Computed values

Mn3Fe3Si2B in P-62m was studied in r2SCAN, where its maximum local magnetic moment equals 2.88 μB, its magnetization equals 1.83 T, its abs((N_↑ − N_↓)/(N_↑ + N_↓)) at EF equals 62 % and its ferromagnetic stabilization energy relative to the lowest competing magnetic order equals 46 meV per magnetic atom.
Cu2CoTiS4 in I-42m was studied in r2SCAN, where its maximum local magnetic moment equals 2.28 μB, its magnetization equals 0.00 T and its ferromagnetic stabilization energy relative to the lowest competing magnetic order equals -8 meV per magnetic atom.
Within r2SCAN+U, NiPd2F6 in P63/mcm (remark: the magnetic order is undecided) is found to have a maximum local magnetic moment of 1.74 μB, a magnetization of 0.00 T and a ferromagnetic stabilization energy relative to the lowest competing magnetic order of -5 meV per magnetic atom.
Within r2SCAN, MnFe4Ga3 in I4/mmm is found to have a maximum local magnetic moment of 3.53 μB, a magnetization of 0.00 T, an abs((N_↑ − N_↓)/(N_↑ + N_↓)) at EF of 0.00 % and a ferromagnetic stabilization energy relative to the lowest competing magnetic order of -5 meV per magnetic atom.
CuZrSbO5 in Pc was studied in r2SCAN+rVV10, where its maximum local magnetic moment equals 0.60 μB, its magnetization equals 0.00 T and its ferromagnetic stabilization energy relative to the lowest competing magnetic order equals -46 meV per magnetic atom.
LaRuF7 in P212121 was studied in r2SCAN+rVV10 (remark: the magnetic order is undecided), where its maximum local magnetic moment equals 1.13 μB, its magnetization equals 0.00 T and its ferromagnetic stabilization energy relative to the lowest competing magnetic order equals 0.0 meV per magnetic atom.
Within r2SCAN+U, K2Cu3Ni2F15 in R-3m is found to have a maximum local magnetic moment of 1.55 μB and a magnetization of 0.00 T.
Sr2TaWO6 in I4/m was studied in r2SCAN, where its maximum local magnetic moment equals 1.08 μB, its magnetization equals 0.00 T and its ferromagnetic stabilization energy relative to the lowest competing magnetic order equals -210 meV per magnetic atom.
Within r2SCAN, MnNb2N3 in P63/mmc is found to have a maximum local magnetic moment of 3.32 μB, a magnetization of 0.00 T, an abs((N_↑ − N_↓)/(N_↑ + N_↓)) at EF of 0.00 % and a ferromagnetic stabilization energy relative to the lowest competing magnetic order of -106 meV per magnetic atom.
ZnWSiN4 in Pm was studied in r2SCAN, where its maximum local magnetic moment equals 0.15 μB, its magnetization equals 0.01 T, its abs((N_↑ − N_↓)/(N_↑ + N_↓)) at EF equals 35 % and its ferromagnetic stabilization energy relative to the lowest competing magnetic order equals 11 meV per magnetic atom.
Within r2SCAN+U, Li2CuO2 in Immm is found to have a maximum local magnetic moment of 0.66 μB, a magnetization of 0.00 T and a ferromagnetic stabilization energy relative to the lowest competing magnetic order of -3 meV per magnetic atom. In experiments on it, the ordered moment is 0.963 μB (orthorhombic Immm, single crystal, for Cu, 2 K, single-crystal neutron diffraction) and the saturation moment per atom is 0.198 μB (single crystal, in a saturating field, 1.45 K, pulsed-field magnetization to 60 T).
Within r2SCAN, LaMn4Al8 in I4/mmm is found to have a maximum local magnetic moment of 2.96 μB, a magnetization of 0.00 T, an abs((N_↑ − N_↓)/(N_↑ + N_↓)) at EF of 0.00 % and a ferromagnetic stabilization energy relative to the lowest competing magnetic order of -9 meV per magnetic atom.
MoBr2F2 in Cmce was studied in r2SCAN+U+rVV10, where its maximum local magnetic moment equals 1.31 μB, its magnetization equals 0.00 T and its ferromagnetic stabilization energy relative to the lowest competing magnetic order equals -8 meV per magnetic atom.
NaFe4Sb12 in Cm was studied in r2SCAN, where its maximum local magnetic moment equals 2.32 μB, its magnetization equals 0.00 T, its abs((N_↑ − N_↓)/(N_↑ + N_↓)) at EF equals 20 % and its ferromagnetic stabilization energy relative to the lowest competing magnetic order equals -43 meV per magnetic atom. As measured, NaFe4Sb12 (Im-3) has an ordered moment of 0.25 μB (for Fe).
La2VO5 in P21/m was studied in r2SCAN+U (remark: the magnetic order is undecided), where its maximum local magnetic moment equals 0.75 μB, its magnetization equals 0.09 T and its ferromagnetic stabilization energy relative to the lowest competing magnetic order equals 0.0 meV per magnetic atom.
Within r2SCAN+U, LiMn2O4 in P-4m2 (remark: the magnetic order is undecided) is found to have a maximum local magnetic moment of 3.29 μB, a magnetization of 0.49 T and a ferromagnetic stabilization energy relative to the lowest competing magnetic order of -14 meV per magnetic atom.
Fe2Al2Si3 in C2/m was studied in r2SCAN (remark: the magnetic order is undecided), where its maximum local magnetic moment equals 0.19 μB, its magnetization equals 0.00 T, its abs((N_↑ − N_↓)/(N_↑ + N_↓)) at EF equals 0.00 % and its ferromagnetic stabilization energy relative to the lowest competing magnetic order equals 0.0 meV per magnetic atom.
Within r2SCAN+rVV10, SrMn2P2 in Pnma is found to have a maximum local magnetic moment of 3.78 μB, a magnetization of 0.00 T and a ferromagnetic stabilization energy relative to the lowest competing magnetic order of -419 meV per magnetic atom.
Within r2SCAN, Nd(CO3)2 in C2/c (remark: 4f moments left out) is found to have a maximum local magnetic moment of 0.15 μB, a magnetization of 0.11 T and an abs((N_↑ − N_↓)/(N_↑ + N_↓)) at EF of 100 %.
LaCo2As3 in Pmmn was studied in r2SCAN+rVV10 (remark: the magnetic order is undecided), where its maximum local magnetic moment equals 0.97 μB, its magnetization equals 0.09 T, its abs((N_↑ − N_↓)/(N_↑ + N_↓)) at EF equals 7 % and its ferromagnetic stabilization energy relative to the lowest competing magnetic order equals 1 meV per magnetic atom.
Within r2SCAN+U, Na4Mn3SiO7 in P3 is found to have a maximum local magnetic moment of 3.92 μB, a magnetization of 0.00 T and a ferromagnetic stabilization energy relative to the lowest competing magnetic order of -103 meV per magnetic atom.
LaBiSbO6 in P-31c was studied in r2SCAN+rVV10 (remark: the magnetic order is undecided), where its maximum local magnetic moment equals 0.13 μB, its magnetization equals 0.08 T and its abs((N_↑ − N_↓)/(N_↑ + N_↓)) at EF equals 38 %.
Within r2SCAN, FeHf2ZrN5 in P1 is found to have a maximum local magnetic moment of 3.29 μB, a magnetization of 0.00 T and a ferromagnetic stabilization energy relative to the lowest competing magnetic order of -399 meV per magnetic atom.
CoAl2TiO6 in R-3m was studied in r2SCAN+U (remark: the magnetic order is undecided), where its maximum local magnetic moment equals 2.66 μB, its magnetization equals 0.32 T, its abs((N_↑ − N_↓)/(N_↑ + N_↓)) at EF equals 51 % and its ferromagnetic stabilization energy relative to the lowest competing magnetic order equals 0.0 meV per magnetic atom.
Mn2MoO6 in P-1 was studied in HSE06, where its maximum local magnetic moment equals 3.26 μB, its magnetization equals 0.00 T and its ferromagnetic stabilization energy relative to the lowest competing magnetic order equals -36 meV per magnetic atom.
Within PBEsol, V9Cr3Ni4 in P-42m is found to have a maximum local magnetic moment of 1.14 μB, a magnetization of 0.12 T and an abs((N_↑ − N_↓)/(N_↑ + N_↓)) at EF of 6 %.
CaNi3Se4 in Pmma was studied in r2SCAN, where its maximum local magnetic moment equals 1.17 μB and its magnetization equals 0.00 T.
Within r2SCAN, MnIr4Ga in P-6m2 is found to have a maximum local magnetic moment of 3.48 μB, a magnetization of 0.00 T, an abs((N_↑ − N_↓)/(N_↑ + N_↓)) at EF of 0.00 % and a ferromagnetic stabilization energy relative to the lowest competing magnetic order of -191 meV per magnetic atom.
Ti5CoC5 in P4/nmm was studied in r2SCAN (remark: the magnetic order is undecided), where its maximum local magnetic moment equals 1.96 μB, its magnetization equals 0.20 T, its abs((N_↑ − N_↓)/(N_↑ + N_↓)) at EF equals 15 % and its ferromagnetic stabilization energy relative to the lowest competing magnetic order equals 3.2 meV per magnetic atom.
Within r2SCAN, Zr3Ti2Mn3 in R3m is found to have a maximum local magnetic moment of 3.32 μB, a magnetization of 0.12 T and an abs((N_↑ − N_↓)/(N_↑ + N_↓)) at EF of 13 %.
Within r2SCAN, CoFe3O6 in R3 is found to have a maximum local magnetic moment of 3.73 μB, a magnetization of 0.61 T and a ferromagnetic stabilization energy relative to the lowest competing magnetic order of -256 meV per magnetic atom.
TiNb2O4 in P1 was studied in r2SCAN+U, where its maximum local magnetic moment equals 0.62 μB, its abs((N_↑ − N_↓)/(N_↑ + N_↓)) at EF equals 1 % and its ferromagnetic stabilization energy relative to the lowest competing magnetic order equals -41 meV per magnetic atom.